Simulation summary

trigonal LaYSe3 (P3m1); HSE06@PBE; calculated smallest direct gap 2.563 eV
monoclinic GaLuO3 (C2/m); r2SCAN; calculated smallest direct gap 3.504 eV
rhombohedral CdB2HfO6 (R-3), +1.6% equibiaxial strain in (0001); PBE; calculated smallest direct gap 4.366 eV
monoclinic SiGe2N4 (P21/m), ε_biax = +3% in the (010) plane, all other strains zero; HSE06@PBE; calculated smallest direct gap 3.599 eV
zinc-blende AlP (F-43m), on the lattice of GaP; GW (G0W0@LDA); calculated smallest direct gap 4.159 eV; vs experiment: unstrained AlP (F-43m): smallest direct gap = 3.6 eV (298 K, at zone centre)
cubic ordered CsI0.5Br0.5 (Fm-3m); HSE06@PBE; calculated smallest direct gap 5.328 eV
α-cristobalite silicon dioxide; HSE06; calculated smallest direct gap 7.567 eV; vs experiment: SiO2 (P42/mnm): optical gap = 8.75 eV (single crystal, 290 K, optical absorption threshold)
InGaO3 (R3c); HSE06@PBE; calculated smallest direct gap 3.355 eV; vs experiment: InGaO3 (β-Ga2O3 type, C2/m): band gap = 3.3 eV (approximate)
monoclinic ScTaO4 (scandium orthotantalate) (C2/c); PBE0; calculated smallest direct gap 6.293 eV
tetragonal ordered MgSn0.5Si0.5N2 (I-4), 4 GPa; PBEsol+D3(BJ); calculated smallest direct gap 2.711 eV
monoclinic NaLi2F3 (P2/m), -0.5% equibiaxial strain in (010); HSE06@PBE; calculated smallest direct gap 9.899 eV
hexagonal ordered InGa0.5Al0.5O3 (P-6m2), -1.5% equibiaxial strain in (0001); HSE06@PBE; calculated smallest direct gap 3.590 eV
CuAu-I Al0.5In0.5As, uniaxial strain ε = -0.8% along [110]; GW (G0W0@PBE); calculated smallest direct gap 1.173 eV
ZrS2 (zirconium(IV) sulfide), isolated sheet, uniaxial strain ε_yy = +2.4%, y in-plane and ⊥ shortest lattice vector; PBEsol; calculated smallest direct gap 1.453 eV
Hg2SSe (P3m1), +2% uniaxial strain along [0001]; PBE0; calculated smallest direct gap 0.517 eV
trigonal As2O3 (diarsenic trioxide) (P-3m1); HSE06@PBE; calculated smallest direct gap 2.550 eV; vs experiment: As2O3 (monoclinic, P21/c): band gap = 4.0 eV